First-principles data

Compound  Space group  Case  Functional  Remark  Result  experimental value
VPtS4  Cm  spins parallel  DFT (LDA)  -  maximum site-projected spin moment 0.723 Bohr magnetons  -
CuWO3F2  P21/m  at 16 GPa  DFT-PBEsol  -  maximum site-projected spin moment 0.678 Bohr magnetons  -
Ba3Cr2O8  R-3m  -  DFT-HSE06  doubtful: the run may have ended in a false, metastable or unconverged electronic or spin state  maximum site-projected spin moment 0.878 Bohr magnetons  -
Gd2O3  P-4m2  -  DFT-HSE06  -  maximum site-projected spin moment 6.842 Bohr magnetons  -
HgCr2O4  I4_1/amd  -2% biaxial strain in the (100) plane  DFT-PBEsol  -  maximum site-projected spin moment 2.307 Bohr magnetons; strain energy per atom 6.234 meV/atom; avg. in-plane stress (+ = tension) -4.367 GPa  HgCr2O4 (Fd-3m): ordered moment = 1.74 μB (for Cr, assuming a single magnetic phase, at a low temperature, by neutron diffraction, on a polycrystal)
SrNiF4  Cmcm  on the lattice of SrHgF4  DFT-r2SCAN  -  maximum site-projected spin moment 1.813 Bohr magnetons  -
Rb2FeF5  P4/mmm  +3% uniaxial strain along [001], other dimensions held  DFT-HSE06  -  maximum site-projected spin moment 4.320 Bohr magnetons; strain energy per atom 4.323 meV/atom; stress along the uniaxial loading direction (positive for tension) 2.516 GPa  unstrained Rb2FeF5 (Pnma): ordered moment = 3.4 μB (for Fe, extrapolated to low temperature, non-collinear, neutron diffraction)
CrAl  Fd-3m  -  rMS-RPBEl  -  maximum site-projected spin moment 2.666 Bohr magnetons  -
Tl2MnSiSe4  I-42m  -  WC  -  maximum site-projected spin moment 4.135 Bohr magnetons  -
super-tetragonal BiFeO3  -  +2.4% uniaxial strain along [110]  MN15-L  -  maximum site-projected spin moment 4.131 Bohr magnetons  unstrained BiFeO3 (R3c): ordered moment = 3.75 μB (for Fe)
BaVO2H  P4/mmm  on the lattice of SrVO2H  DFT-HSE06  -  maximum site-projected spin moment 1.770 Bohr magnetons  -
C12H36Cl12O6S6Tc3  P-1  at 3 GPa  DD-RSH-CAM  -  maximum site-projected spin moment 2.663 Bohr magnetons  -
V2OH2F2  C2/c  -  TASK  -  maximum site-projected spin moment 2.106 Bohr magnetons  -
BaSr2Co3O6  C2  -  r2SCAN+rVV10  -  maximum site-projected spin moment 2.447 Bohr magnetons  -
Ni2ZrSnO6  R3  spins ferromagnetic  DFT-PBEsol  -  maximum site-projected spin moment 1.572 Bohr magnetons  -
Tl2MnNiF7  Imma  -  PBE+U  -  maximum site-projected spin moment 3.830 Bohr magnetons  -
FeVSb2O8F2  P-1  on the lattice of FeVP2O8F2  DFT-PBEsol  -  maximum site-projected spin moment 2.526 Bohr magnetons  -
Ca2GdIr2Ga7  R-3m  -  PBE+U  -  maximum site-projected spin moment 6.930 Bohr magnetons  -
CeAg3Sb2  P-3m1  -  DFT-PBEsol  -  maximum site-projected spin moment 0.865 Bohr magnetons  -
Pr2Zr2O5S2  I4/mmm  -3% biaxial strain in the (001) plane  DFT-HSE06  -  maximum site-projected spin moment 1.901 Bohr magnetons  -
Hg2CrAl3O8  R-3m  -  DFT-r2SCAN  -  maximum site-projected spin moment 2.917 Bohr magnetons  -
NaNiTi2F11  C2/m  -  PBE+U  -  maximum site-projected spin moment 1.850 Bohr magnetons  -
CoGeF4  C2/c  -  DFT-PBEsol  -  maximum site-projected spin moment 2.584 Bohr magnetons  -
CrBiTe2  R-3m  -  DFT-HSE06  -  maximum site-projected spin moment 3.329 Bohr magnetons  -